Calculated properties

Crystal & Space group & expt. & Theory & Result \\
\hline
Lu3MgAs3Te & I-43m & - & DFT (r2SCAN) & density 7.86 g/cm³; energy above competing phases 71 meV/atom; cohesive energy 4.66 eV/atom \\
Mg2SeS & R3m & - & DFT (r2SCAN) & density 2.71 g/cm³; energy above competing phases 28 meV/atom; cohesive energy 3.77 eV/atom \\
TlYTe4 (thallium yttrium telluride) & P4/nmm & - & r²SCAN+rVV10 & density 6.81 g/cm³; energy above competing phases 63 meV/atom; cohesive energy 3.55 eV/atom; states at Fermi level 0.18 per eV per atom \\
LiWRuRh intermetallic & F-43m & - & hybrid DFT (HSE06) & density 12.31 g/cm³ \\
Cu16O7 (copper oxide) & I-43m & - & DFT (r2SCAN) & density 6.54 g/cm³; energy above competing phases 50 meV/atom; cohesive energy 3.99 eV/atom \\
LaMgPt intermetallic & P-62m & - & DFT (r2SCAN) & density 8.43 g/cm³; energy above competing phases -33 meV/atom; cohesive energy 4.73 eV/atom; states at Fermi level 0.79 per eV per atom \\
SrAg2SiSe4 & Ama2 & - & DFT (r2SCAN) & density 5.40 g/cm³; energy above competing phases -3 meV/atom; cohesive energy 3.66 eV/atom \\
Mg6Pd3Sn intermetallic & P-3m1 & - & DFT (r2SCAN) & density 4.85 g/cm³; energy above competing phases 49 meV/atom; cohesive energy 3.06 eV/atom; states at Fermi level 0.38 per eV per atom \\
CsHg2Cl5 (cesium mercury chloride) & P2_1/m & - & r²SCAN+rVV10 & density 5.09 g/cm³; energy above competing phases 1 meV/atom; cohesive energy 2.36 eV/atom \\
CaRh3Ga2 intermetallic & P6/mmm & - & DFT (r2SCAN) & density 7.91 g/cm³; energy above competing phases 3 meV/atom; cohesive energy 4.71 eV/atom; states at Fermi level 0.50 per eV per atom \\
CdV4O11 (cadmium vanadium oxide) & C2/m & - & DFT (r2SCAN) & density 4.43 g/cm³; energy above competing phases 23 meV/atom; cohesive energy 5.54 eV/atom \\
ZnGa2GeP4 & I-42m & - & DFT (r2SCAN) & density 4.15 g/cm³; energy above competing phases 1 meV/atom; cohesive energy 3.48 eV/atom \\
SmHgW2O8 (samarium mercury tungsten oxide) & P-1 & - & r²SCAN+rVV10 & density 8.16 g/cm³ \\
Ta2MoCo20B6 (tantalum molybdenum cobalt boride) & Fm-3m & - & DFT (r2SCAN) & density 9.77 g/cm³; energy above competing phases 42 meV/atom; cohesive energy 5.47 eV/atom; states at Fermi level 0.78 per eV per atom \\
ferric niobate (FeNbO4) & Pbcn & - & r²SCAN+U & density 5.32 g/cm³ \\
Li3SrC16(BO3) & P-6m2 & - & DFT (r2SCAN) & density 2.72 g/cm³; cohesive energy 6.68 eV/atom; states at Fermi level 0.12 per eV per atom \\
PtGe2S & P2_1/c & - & DFT (r2SCAN) & density 8.04 g/cm³; energy above competing phases 157 meV/atom; cohesive energy 4.45 eV/atom; states at Fermi level 0.35 per eV per atom \\
SrNb2Si4O14 & Pc & - & DFT (r2SCAN) & density 3.36 g/cm³; energy above competing phases 28 meV/atom; cohesive energy 6.52 eV/atom \\
cubic scandium sesquioxide & - & density 3.841 g/cm³ (cubic, theoretical density), cohesive energy 7.03 eV per atom (with the zero-point motion left in, extrapolated to 0 K, from enthalpies of formation and atomisation) & DFT (r2SCAN) & density 3.85 g/cm³; energy above competing phases -898 meV/atom; cohesive energy 7.17 eV/atom \\
AlB2-type yttrium diboride & P6/mmm & density 5.05 g/cm³ (AlB2 type, calculated from the unit cell) & DFT (r2SCAN) & density 5.04 g/cm³; energy above competing phases -5 meV/atom; cohesive energy 6.13 eV/atom; states at Fermi level 0.28 per eV per atom \\
AlTiO3 (aluminum titanium oxide) & R32 & - & DFT (r2SCAN) & density 4.29 g/cm³; cohesive energy 6.52 eV/atom; states at Fermi level 0.06 per eV per atom \\
PbSb3OSe2S2F & C2/m & - & r²SCAN+rVV10 & density 5.89 g/cm³; energy above competing phases 17 meV/atom; cohesive energy 3.54 eV/atom \\
YAg3OCl4 & P4/nmm & - & DFT (r2SCAN) & density 5.16 g/cm³; energy above competing phases 20 meV/atom; cohesive energy 3.86 eV/atom \\
AgZn2AlSe4 & I-42m & - & DFT (r2SCAN) & density 5.10 g/cm³; energy above competing phases 10 meV/atom; cohesive energy 3.22 eV/atom \\
ZnAl3GeN5 & P2_1 & - & DFT (r2SCAN) & density 4.45 g/cm³; energy above competing phases 3 meV/atom; cohesive energy 5.12 eV/atom \\
BaAl3 intermetallic & Cmcm & - & DFT (r2SCAN) & density 3.45 g/cm³; energy above competing phases 28 meV/atom; cohesive energy 3.46 eV/atom; states at Fermi level 0.39 per eV per atom \\
La3Ni3Si7 (lanthanum nickel silicide) & Amm2 & - & DFT (r2SCAN) & density 5.75 g/cm³; energy above competing phases -3 meV/atom; cohesive energy 5.27 eV/atom; states at Fermi level 0.29 per eV per atom \\
Co2Fe5S8 (cobalt iron sulfide) & P-42m & - & DFT (r2SCAN) & density 3.77 g/cm³; energy above competing phases 53 meV/atom; cohesive energy 4.26 eV/atom; states at Fermi level 0.36 per eV per atom \\
Sc3MgB8 & P6/mmm & - & DFT (r2SCAN) & density 3.42 g/cm³; energy above competing phases 8 meV/atom; cohesive energy 5.99 eV/atom; states at Fermi level 0.32 per eV per atom \\
antimony chloride oxide (SbOCl) & R-3 & SbOCl (P21/c): density 4.36 g/cm³ (single crystal, X-ray density from cell, X-ray diffraction) & optB88-vdW & density 3.93 g/cm³; energy above competing phases 41 meV/atom \\
NiIr3Ge4 (nickel iridium germanide) & Pm & - & DFT (r2SCAN) & density 12.70 g/cm³; energy above competing phases -2 meV/atom; cohesive energy 5.51 eV/atom; states at Fermi level 0.31 per eV per atom \\
InGePS & P63mc & - & r²SCAN+rVV10 & density 4.31 g/cm³; energy above competing phases 79 meV/atom; cohesive energy 3.64 eV/atom \\